- Zn5Se4Te in R3m, rhombohedral: HISS calculated band gap 1.82 eV
- Pb5SSe2Te2 in R3m, rhombohedral: DFT-PBEsol electron effective mass 0.12 m_e
- Cd3MgS2Se2 in R3m, rhombohedral: DFT-PBEsol (remark: without LO-TO splitting) highest zone-center phonon 354 cm-1
- MgTiIrGa in F-43m, cubic: TM volume 14.8 Å³/atom
- InGa2 in I4/mmm, tetragonal: DFT (r2SCAN) calculated band gap 0.00 eV
- VMoSi4 in C2/m, monoclinic: DFT (r2SCAN) formation energy -0.43 eV/atom
- IrCd2 in Fm-3m, cubic: DFT (LDA) bulk modulus 127 GPa
- Ba2MgAgAu4Zn4 in C2/m, monoclinic: r2SCAN+rVV10 volume 21.9 Å³/atom
- TaNi3Al2 in P4/mmm, tetragonal: optPBE-vdW formation energy -0.51 eV/atom
- CaMn2As2 in P-3m1: SCAN (remark: not the ground state) magnetic moment 1.96 μB/atom
- K6Au2Se3S in R3, rhombohedral: hybrid DFT (HSE06) calculated band gap 3.16 eV
- ScPt2Zn in I4/mmm, tetragonal, -0.75% uniaxial strain along [100]: DFT (r2SCAN) (remark: without LO-TO splitting) highest zone-center phonon 271 cm-1
- K4SnGeSe2Te2 in Pm, monoclinic: r2SCAN+rVV10+SOC volume 36.7 Å³/atom
- In7AlAs8 in F-43m, cubic: DFT (r2SCAN) lattice constant a 12.11 Å, density 5.355 g/cm³, mean distance to the nearest neighbour 2.588 Å
- Ta3NbMn2 in Fmm2, orthorhombic: MACE-MPA-0 (machine-learned potential) shear modulus (Hill average) 55.31 GPa, Young's modulus (Hill average) 154.0 GPa, highest zone-centre vibration of the computed cell 249.2 cm⁻¹, energy of mixing from Nb2Mn and Ta2Mn in the I4/mcm structure 1.730 meV/atom, Poisson's ratio (Hill average) 0.392, longitudinal speed of sound in a polycrystal 4.924 km/s
- Heusler TiCo2Al in Fm-3m, cubic, +3.6% biaxial strain in the (001) plane, other dimensions held: DFT-PBEsol density of states within about 0.2 eV of the Fermi level 0.472 states/eV per atom, mean Fermi velocity 2.889 10⁵ m/s, spin polarisation near the Fermi level 71.39 %, largest spin moment on one atom 0.616 μB, energy relative to the unstrained cell 39.52 meV/atom, mean in-plane stress, positive in tension 13.59 GPa [experiment: unstrained TiCo2Al (Fm-3m): ordered moment 0.35 μB (for Co)]
- VPdNi2Ge2 in P4mm, tetragonal, at 10 GPa: r2SCAN+SOC density of states within about 0.2 eV of the Fermi level 0.807 states/eV per atom
- CoPdNi4 in Cmmm, orthorhombic: DFT (r2SCAN) volume 11.4 Å³/atom
- CsRbPb2I6 in Pmn21: rMS-RPBEl volume 52.1 Å³/atom
- antiperovskite Sr3SnO in Pm-3m, cubic, +2.4% biaxial strain in the (001) plane: MACE-MPA-0 (machine-learned potential) volume 28.4 Å³/atom
- ScAl2N3 in I-4m2, tetragonal, -1.5% uniaxial strain along [100]: DFT-PBEsol volume 11.6 Å³/atom
- CoSnO2 in P63/mmc: DFT-PBEsol elastic constant C33 315.7 GPa, elastic constant C44 31.15 GPa, Poisson's ratio (Hill average) 0.335, longitudinal speed of sound in a polycrystal 5.819 km/s, transverse speed of sound in a polycrystal 2.899 km/s, elastic Debye temperature 421.8 K
- GeSn4C in Cm, monoclinic: hybrid DFT (HSE06) (remark: without LO-TO splitting) highest zone-center phonon 615 cm-1
- Sc4BiSb3 in Cmmm, orthorhombic: r2SCAN+SOC calculated band gap 0.00 eV
- Hf2NbC3 in P-3m1: DFT (LDA) density of states within about 0.2 eV of the Fermi level 0.266 states/eV per atom
- 15R-silicon carbide, -1.6% uniaxial strain along [11-20]: DFT-PBEsol volume 10.2 Å³/atom [experiment: unstrained SiC (P3m1): volume 10.33 Å³/atom (diffraction)]
- Zn4S2SeTe in Cm, monoclinic: DFT-PBEsol formation energy -0.63 eV/atom
- dizirconium silicide in I4/mcm, tetragonal, -1.6% biaxial strain in the (001) plane: hybrid DFT (HSE06) lowest optical phonon at the zone centre (negative if imaginary) 149.7 cm⁻¹
- B2 rhodium aluminide in Pm-3m, cubic, +2% uniaxial strain along [110], other dimensions held: vdW-DF-cx calculated band gap 0.00 eV
- Rb2CuAgZn2Se4 in C2/m, monoclinic, -1.6% uniaxial strain along [100]: DFT (r2SCAN) longest distance from Rb to its first shell of neighbours 4.492 Å, mean transverse strain 0.472 %
- MgCN2 in R-3m, +1% biaxial strain in the (0001) plane: DFT-PBEsol lowest optical phonon at the zone centre (negative if imaginary) 252.2 cm⁻¹, mean electronic relative permittivity 3.371, long-wavelength refractive index (mean over directions) 1.836, birefringence (extraordinary less ordinary index) 0.547
- Sr2N2H in C2/c, monoclinic: PET-OMat-S (machine-learned potential) formation energy -0.58 eV/atom